Simulation summary

In experiments on Cs2PdF6 (Fm-3m), the volume is 20.25 Å³/atom (diffraction). PBEsol predicts that Cs₂PdF₆ [Fm-3m] has a cell volume per atom of 19.8 Å³ per atom. PET-OMat-S (machine-learned potential) gives CaYPd₄Si₂P₂ [P4mm] (uniaxial strain ∥ [110]: +3%) a cell volume per atom of 17.2 Å³ per atom. r2SCAN gives BaMgZnGa₂ [I-4m2] a cell volume per atom of 23.7 Å³ per atom. CHGNet 0.3.0 (machine-learned potential) gives MnFePt₂Ni₄ [Pmm2] a cell volume per atom of 12.4 Å³ per atom.